DFT-PBE gives Co₉NbTaTi [Amm2] (-1% uniaxial strain along [100]) (remark: doubtful: the cells may be in different spin or electronic states, so their differences needn't come from the stated change) a ρ_calc of 10.03 g/cm3 and a strain averaged over the two transverse directions of -0.002 %.

PBE+D3(BJ) predicts that B4N3Sb [Pmm2] has a ρ_calc of 3.191 g/cm3, a ⟨dNN⟩ of 1.491 Å, a cell parameter a of 2.652 Å, a length of lattice vector b of 6.501 Å, a cell length c of 6.248 Å and a ⟨d⟩ from the Sb site to its 3 NNs of 2.297 Å.

When As4Ba3Cd2 (C2/m) is measured, a = 17.089, b = 4.608, c = 7.304 Å (single crystal, 296 K, single-crystal X-ray diffraction, on the paper's own axes). DFT-PBE predicts that As₄Ba₃Cd₂ [C2/m] has a ρ_calc of 5.616 g/cm3, a ⟨dNN⟩ of 2.927 Å, a cell parameter a of 17.29 Å, a length of lattice vector b of 4.650 Å, a cell length c of 7.428 Å and an angle β between the conventional lattice vectors a and c of 112.0 deg.

Experiment gives BiO4Ta (phase not stated) a density of 9.149 g/cm³ (from XRD lattice parameters). DFT-PBE predicts that BiO₄Ta [Cmc2₁] has a ρ_calc of 8.644 g/cm3, a ⟨dNN⟩ of 2.040 Å, a cell parameter a of 3.944 Å, a length of lattice vector b of 15.52 Å, a cell length c of 5.700 Å and a ⟨d⟩ from the Bi site to its 9 NNs of 2.720 Å.

DFT-r2SCAN predicts that AlIn₃N₄ [Pm] has a ρ_calc of 6.256 g/cm3, a ⟨dNN⟩ of 2.021 Å, a cell parameter a of 5.556 Å, a length of lattice vector b of 3.419 Å, a cell length c of 5.973 Å and an angle β between the conventional lattice vectors a and c of 90.24 deg.

DFT-PBE predicts that Al₂CaO₆Zr [R32] has a ρ_calc of 4.616 g/cm3, a ⟨dNN⟩ of 1.951 Å, a cell parameter a of 5.254 Å, a cell length c of 12.70 Å and a ⟨d⟩ from the Ca site to its 12 NNs of 2.646 Å.

DFT-PBEsol gives GeLi₂PbTe₄ [I4̄] a ρ_calc of 4.913 g/cm3, a ⟨dNN⟩ of 2.708 Å, a cell parameter a of 6.470 Å, a cell length c of 12.98 Å and a ⟨d⟩ from the Te site to its 4 NNs of 2.818 Å.

DFT-r2SCAN gives TaVN2 [P4/mmm] a ρ_calc of 10.69 g/cm3, a ⟨dNN⟩ of 2.141 Å, a cell parameter a of 3.071 Å, a cell length c of 4.282 Å and a ⟨d⟩ from the V site to its 6 NNs of 2.161 Å.

DFT-r2SCAN predicts that Be₂HgS₆Zn₃ [P3m1] has a ρ_calc of 4.474 g/cm3, a ⟨dNN⟩ of 2.243 Å, a cell parameter a of 3.727 Å, a cell length c of 18.74 Å and a ⟨d⟩ from the Be site to its 4 NNs of 2.207 Å.

As measured, Nb2O5 (phase not stated) has a density of 4.47 g/cm³ (given as specific gravity). DFT-r2SCAN gives Nb₂O₅ [Pbam] a ρ_calc of 3.667 g/cm3, a ⟨dNN⟩ of 1.847 Å, a cell parameter a of 5.490 Å, a length of lattice vector b of 12.37 Å, a cell length c of 3.546 Å and a shortest distance between niobium and a neighbouring atom of 1.793 Å.

DFT-PBE predicts that CoPdRuSi₆ [Imm2] has a ρ_calc of 5.540 g/cm3, a ⟨dNN⟩ of 2.346 Å, a cell parameter a of 3.843 Å, a length of lattice vector b of 6.233 Å, a cell length c of 10.89 Å and a ⟨d⟩ from the Pd site to its 8 NNs of 2.556 Å.

DFT-PBEsol gives NbW₂ [I4/mmm] a ρ_calc of 15.73 g/cm3, a ⟨dNN⟩ of 2.744 Å, a cell parameter a of 3.184 Å, a cell length c of 9.589 Å and a ⟨d⟩ from the Nb site to its 8 NNs of 2.778 Å.

rev-vdW-DF2 predicts that S₂SnZn [P6̄m2] has a ρ_calc of 3.692 g/cm3, a ⟨dNN⟩ of 2.428 Å, a cell parameter a of 3.840 Å, a cell length c of 17.49 Å and a ⟨d⟩ from the S site to its 3 NNs of 2.428 Å.

DFT-PBEsol gives Al₂InP₂Sb [P3m1] a ρ_calc of 3.933 g/cm3, a ⟨dNN⟩ of 2.431 Å, a cell parameter a of 4.127 Å, a cell length c of 10.09 Å and a ⟨d⟩ from the Sb site to its 4 NNs of 2.645 Å.

In the lab, Mo2Zr (Fd-3m) shows a density of 8605 kg/m³ (C15 Laves, polycrystal, X-ray density) and a = 7.59 Å (C15 Laves, polycrystal). DFT-PBEsol predicts that C15 Mo₂Zr has a ρ_calc of 8.790 g/cm3, a ⟨dNN⟩ of 2.817 Å, a cell parameter a of 7.535 Å and a ⟨d⟩ from the Mo site to its 6 NNs of 2.664 Å.

When AgN2Ta (R-3m) is measured, a = 3.141, c = 18.81 Å (powder). DFT-r2SCAN gives delafossite AgN₂Ta a ρ_calc of 9.765 g/cm3, a ⟨dNN⟩ of 2.098 Å, a cell parameter a of 3.142 Å, a cell length c of 18.90 Å and a ⟨d⟩ from the Ag site to its 2 NNs of 2.098 Å.